| compound | space group | case | method | remark | maximum zone-center phonon frequency (no LO-TO splitting) [cm-1] | lab value |
|---|---|---|---|---|---|---|
| InNbO3 | R3m, no. 160 | - | HSE12 | without LO-TO splitting | 647 | - |
| PdCu2In | P4/mmm, no. 123 | - | DFT (r2SCAN) | without LO-TO splitting | 206 | - |
| 2H-SnS2 | - | - | r2SCAN+D3(BJ) | without LO-TO splitting | 345 | highest zone-centre phonon = 339 cm⁻¹ (single crystal, room-temperature far-infrared reflectivity) |
| Zr2AlIn | Pmmm, no. 47 | - | DFT-PBEsol | without LO-TO splitting | 268 | - |
| RbAlIn2I6 | R3 | - | MACE-MPA-0 (machine-learned potential) | without LO-TO splitting | 211 | - |
| YInSe2 | Amm2 | - | DFT-PBEsol | without LO-TO splitting | 208 | - |
| SnSi2Ge2 | Cm, no. 8 | pressurized to 1.5 GPa | hybrid DFT (HSE06) | without LO-TO splitting | 418 | - |
| AlB2-type ZrB2 | - | - | hybrid DFT (HSE06) | without LO-TO splitting | 800 | - |
| SO2 | Aea2, no. 41 | - | PBEsol+D3(BJ) | without LO-TO splitting | 1278 | highest zone-centre phonon = 1322 cm⁻¹ (infrared absorption) |
| HgPbSn2Te4 | P2/m, no. 10 | - | DFT-PBEsol | without LO-TO splitting | 118 | - |
| F | C2/m, no. 12 | - | HSE06+D3 | without LO-TO splitting | 1099 | - |
| CNH6F | R3m, no. 160 | - | HSE06+D3 | without LO-TO splitting | 3158 | - |
| K5PS | P4/mmm, no. 123 | - | SOGGA | without LO-TO splitting | 182 | - |
| NaCuC2 | P4/mmm, no. 123 | +1% [100] uniaxial strain | DFT-PBEsol | without LO-TO splitting | 1966 | - |
| YNi3Mn2 | P6/mmm, no. 191 | - | DFT (r2SCAN) | without LO-TO splitting | 308 | - |
| In4GaAs3Sb2 | R3m | +1.5% biaxial strain in the (11-20) plane, other dimensions held | DFT (r2SCAN) | without LO-TO splitting | 214 | - |